{"formula": "Mn2Fe2Ni", "sg": "I4mm", "case": "uniaxial [001] strain of +1%", "xc": "SevenNet-0 (machine-learned potential)", "atomic volume [Å³ per atom]": 11}
{"formula": "Hf2GaC", "sg": "P6_3/mmc", "xc": "SOGGA", "atomic volume [Å³ per atom]": 16}
{"formula": "BaCaMgTe3", "sg": "Cmcm", "case": "ε_biax = +1.5% in the (100) plane", "xc": "PET-OMat-S (machine-learned potential)", "atomic volume [Å³ per atom]": 36}
{"formula": "BaRh2Ga", "sg": "R-3m", "xc": "PET-OMAD-S (machine-learned potential)", "atomic volume [Å³ per atom]": 23}
{"formula": "SrPdZn4", "sg": "P-6m2", "xc": "DFT-r2SCAN", "atomic volume [Å³ per atom]": 18}
{"formula": "Al2SiTe", "sg": "I-42d", "xc": "DFT-r2SCAN", "atomic volume [Å³ per atom]": 26}
{"formula": "In2GaAl2P5", "sg": "R3m", "xc": "HISS", "atomic volume [Å³ per atom]": 22}
{"formula": "Sn7Ge4Si", "sg": "P3m1", "xc": "GFN1-xTB (tight binding)", "atomic volume [Å³ per atom]": 29}
{"formula": "Rh3Zn", "sg": "Pm-3m", "xc": "HSEsol+SOC", "atomic volume [Å³ per atom]": 13}
{"formula": "Pb3GeSn2S2Se4", "sg": "Amm2", "xc": "DFT-r2SCAN", "atomic volume [Å³ per atom]": 27}
{"formula": "MgLa2SiO6", "sg": "I4/m", "case": "+1.2% biaxial strain in the (001) plane", "xc": "MACE-MPA-0 (machine-learned potential)", "atomic volume [Å³ per atom]": 11}
{"formula": "kesterite Cu2ZnSnSe4", "xc": "DFT-PBEsol", "atomic volume [Å³ per atom]": 23, "observed": "Cu2ZnSnSe4 (I-42m): volume 22.93 Å³/atom (diffraction)"}